Ni3Pd (space group No. 139) / DFT (PBEsol) / volume per atom 11.5 Å³/atom
In2SbBi (space group No. 115) / r²SCAN+D3(BJ) / enthalpy of formation -0.12 eV atom⁻¹
Mg2AgInSe4 (space group No. 121), at 3 GPa / DFT (PBEsol) / lowest zone-center optical phonon frequency (negative if imaginary) 28.96 cm-1
W2Cr3Si (space group Amm2) / optB88-vdW (remark: doubtful: it includes the strain energy of another functional's geometry) / enthalpy of formation 0.02 eV atom⁻¹
Na4Mg2Zn2Sb3As (space group No. 42) / PET-OMAD-S (machine-learned potential) / volume per atom 26.1 Å³/atom
Ti3Ir2CoAl3 (space group No. 189) / DFT (PBEsol) / S-wave velocity of the polycrystalline material 2.987 km s⁻¹ / θ_D^el 409.2 K
CaZr2Ni2 (space group No. 139) / PET-OMat-S (machine-learned potential) / elastic stiffness constant C44 36.11 GPa / Poisson's ratio (Hill) 0.325 / longitudinal wave velocity of the polycrystalline aggregate 4.833 km s⁻¹ / S-wave velocity of the polycrystalline material 2.462 km s⁻¹ / θ_D^el 299.9 K
LiCdBO3 (space group P-1) / DFT (PBEsol) / volume per atom 10.9 Å³/atom; vs experiment: volume 10.99 Å³/atom (diffraction)
Cd4Hg2S4TeSe (space group No. 1), +3% biaxial strain in the (001) plane / MACE-MPA-0 (machine-learned potential) / lowest zone-center optical phonon frequency (negative if imaginary) 23.29 cm-1
Na2Cu2TiTe4 (space group No. 12) / DFT (PBEsol) / volume per atom 23.8 Å³/atom
LiZrSe2 (space group No. 164) / DFT (PBEsol) / enthalpy of formation -1.41 eV atom⁻¹
TaW3 (space group No. 123) / DFT (r2SCAN) / a-axis length 3.195 Å / cell length c 6.405 Å / crystal density 18.61 g cm⁻³ / ⟨d_NN⟩ 2.759 Å